Simulation summary

According to PET-OMat-S (machine-learned potential), Ag2ZnGeS2Te2 (space group Fmm2, #42) has a G_VRH of 12.94 GPa, a Young's modulus E in the Hill approximation of 35.53 GPa, a ν (Hill average) of 0.373, a longitudinal acoustic velocity (polycrystalline average) of 3.486 km s⁻¹, a S-wave velocity of the polycrystalline material of 1.568 km s⁻¹ and a θD^el of 176.5 K.
At the r²SCAN+D3(BJ)-ATM level, NbS2IBr (space group P-1, #2) shows an enthalpy of formation of -1.06 eV/atom.
According to rev-vdW-DF2, Bi2In2SO5 (space group P1, #1) (remark: doubtful: it includes the strain energy of another functional's geometry) has an alloy formation enthalpy from the R-3 parent compounds BiInO3 and BiInS3 of 49.40 meV atom⁻¹.
According to GGA-PBEsol, CdY2Ag (space group P4/mmm, #123) (biaxial ε∥ = +2.4%, (001) plane) (remark: doubtful) has an elastic strain energy of 7.420 meV atom⁻¹.
At the r²SCAN+rVV10 level, Nb4Si3GeS4 (space group I-42m, #121) shows a length of lattice vector a of 4.908 angstrom, a c lattice constant of 15.59 angstrom, a density of 5.807 g/cm^3 and a mean distance to the closest neighbouring atom of 2.557 angstrom.
According to SevenNet-l3i5 (machine-learned potential), GdAuZn2Ga (space group I-4m2, #119) has an atomic volume of 19.4 Å3/atom.
At the N12 level, RuCu8 (space group I4/mmm, #139) (at 9 GPa) shows a calculated electronic band gap of 0.00 eV.
According to WC, TiCo2Ni (space group P4/mmm, #123) has a net spin moment of 0.42 μB per atom.
Experiment gives CuSeO3 (phase not stated) at ambient pressure a band gap of 3.9 eV. At the HSE06+D3(BJ) level, CuSeO3 (copper selenite) (space group P-1, #2) (at 4 GPa) (remark: not the ground state) shows a calculated electronic band gap of 3.05 eV.
According to PET-OMAD-S (machine-learned potential), SrCaAuSb (space group F-43m, #216) has a G_VRH of 22.39 GPa, a Young's modulus E in the Hill approximation of 57.61 GPa, a c11 of 89.78 GPa, a c12 of 22.56 GPa, a c44 of 16.96 GPa and a ν (Hill average) of 0.286.
According to LAK, Y2SiTe (space group I41/amd, #141) (cell parameters taken from Y2SiSe) has a DOS near EF (about ±0.2 eV) of 0.138 states/eV per atom.
According to r2SCAN meta-GGA, Na2ScBiS4 (space group P2/m) (remark: doubtful) has a conduction-band effective mass of 0.94 m0.
According to r2SCAN meta-GGA, YBiOS2 (space group Ima2, #46) has an enthalpy of formation of -1.81 eV/atom.
At the r2SCAN meta-GGA level, CdZn3Hg2S5Se (space group Cm, #8) (+3.6% biaxial strain in (001), no Poisson relaxation) shows an elastic strain energy of 25.95 meV atom⁻¹ and an average in-plane normal stress (+ tensile, − compressive) of 4.648 GPa.
According to GGA-PBEsol, AlScIn2N4 (space group P2/m, #10) has a conduction-band effective mass of 0.16 m0.
At the GGA-PBEsol level, MgAg2SiTe4 (space group I-4, #82) shows a θD^el of 175.0 K.
According to M05-2X, Sc2AlN3 (space group Immm, #71) (uniaxial strain ε = -1.5% along [001]) has a calculated lowest direct bandgap of 5.949 eV.
At the rev-vdW-DF2 level, Ta3In (space group P4/mmm, #123) (biaxial ε∥ = +2.4%, (100) plane) shows a DOS near EF (about ±0.2 eV) of 0.580 states/eV per atom, a mean magnitude of the group velocity on the Fermi surface of 3.535 10⁵ m/s, an elastic strain energy of 14.12 meV atom⁻¹ and an average in-plane normal stress (+ tensile, − compressive) of 4.843 GPa.
At the GGA-PBEsol level, Y3Au2In (space group P4/mmm, #123) shows an atomic volume of 23.4 Å3/atom.
Experiment gives Mg2PN3 (Cmc21) a band gap of 5.3 eV (powder, N K-edge X-ray emission and absorption spectroscopy). According to HSE06 hybrid DFT, Mg2PN3 (space group Cmc21, #36) has a calculated electronic band gap of 5.10 eV.
According to HISS, Na4Au2PBi (space group Amm2, #38) (remark: without LO-TO splitting) has a highest optical phonon frequency at Γ of 324 1/cm.
At the GGA-PBEsol level, BaLaPd2 (space group P4/mmm, #123) shows an enthalpy of formation of -0.63 eV/atom.
At the TM level, LaWO4 (space group Cmmm, #65) shows an enthalpy of formation of -2.49 eV/atom.
Experiment gives unstrained WS2 (P63/mmc) a smallest direct gap of 1.98 eV (300 K, A exciton transition energy, exciton binding not added). At the r²SCAN+D3(BJ) level, tungstenite (tungsten disulfide) (space group P63/mmc, #194) (uniaxial strain ε = +1% along [1-100]) shows a calculated lowest direct bandgap of 1.844 eV.
According to r2SCAN meta-GGA, In2Al5P3As4 (space group R3m, #160) has a length of lattice vector a of 4.040 angstrom, a c lattice constant of 69.32 angstrom, a density of 3.849 g/cm^3, a mean distance to the closest neighbouring atom of 2.444 angstrom, a shortest Al–neighbor distance in the first coordination shell of 2.357 angstrom and a first-shell Al bond distance (max.) of 2.470 angstrom.
In experiments on unstrained CsPbBr3 (Pnma), the volume is 39.66 Å³/atom (293 K, diffraction). At the PET-OMAD-S+D3(BJ) (machine-learned potential) level, orthorhombic cesium lead bromide (uniaxial strain ε = -2.4% along [100]) shows an atomic volume of 34.0 Å3/atom.
According to PET-OMAD-S+D3(BJ) (machine-learned potential), Janus SnSSe (uniaxial strain ε = +2% along [11-20]) (remark: doubtful: it relaxed to a cell whose proportions differ from the given one's by over 8%) has an atomic volume of 22.3 Å3/atom.
According to GGA-PBEsol, TiPd7 (space group Fm-3m, #225) (biaxial ε∥ = +1.5%, (001) plane) has a DOS near EF (about ±0.2 eV) of 1.094 states/eV per atom, an elastic strain energy of 3.345 meV atom⁻¹ and an average in-plane normal stress (+ tensile, − compressive) of 2.518 GPa.
According to r²SCAN+D3(BJ), Zn4InGaO7 (space group P63/mmc, #194) (biaxial ε∥ = -1.2%, (0001) plane) has a mean high-frequency relative permittivity of 4.131 and an isotropically averaged refractive index n(λ → ∞) of 2.033.
According to GGA-PBEsol, Cd2SeO (space group Cm, #8) has a DOS near EF (about ±0.4 eV) of 0.136 states/eV per atom.
According to GGA-PBEsol, Pb2CdSnS4 (space group Pmm2, #25) (remark: without LO-TO splitting) has a highest optical phonon frequency at Γ of 237 1/cm.
At the HSE06 hybrid DFT level, YCrF6 (space group R-3, #148) (biaxial ε∥ = -1.5%, (0001) plane) shows a net spin moment of 0.38 μB per atom.